{"formula": "NaPd8", "sg": "I4/mmm", "xc": "DFT (r2SCAN)", "shear modulus μ [GPa]": 51, "Young's modulus E [GPa]": 138}
{"formula": "TlAgTe2", "sg": "I-42d", "xc": "r2SCAN+rVV10", "shear modulus μ [GPa]": 12, "Young's modulus E [GPa]": 32}
{"formula": "FePd2Cu2Be5", "sg": "P4/mmm", "xc": "DFT (r2SCAN)", "shear modulus μ [GPa]": 79, "Young's modulus E [GPa]": 203}
{"formula": "YGaAl", "sg": "P-6m2", "xc": "DFT (r2SCAN)", "shear modulus μ [GPa]": 55.2, "Young's modulus E [GPa]": 133}
{"formula": "RbBaBi", "sg": "P-62m", "xc": "r2SCAN+rVV10", "shear modulus μ [GPa]": 10, "Young's modulus E [GPa]": 26}
{"formula": "OsB2", "sg": "R-3m", "xc": "DFT (r2SCAN)", "shear modulus μ [GPa]": 224, "Young's modulus E [GPa]": 550, "experiment": "OsB2 (Pmmn): Young's modulus 410 GPa (polycrystal, nanoindentation)"}
{"formula": "CuNbS3", "sg": "Pnma", "xc": "DFT (r2SCAN)", "shear modulus μ [GPa]": 16, "Young's modulus E [GPa]": 39}
{"formula": "YSc4N5", "sg": "I4/mmm", "xc": "DFT (r2SCAN)", "shear modulus μ [GPa]": 155, "Young's modulus E [GPa]": 368}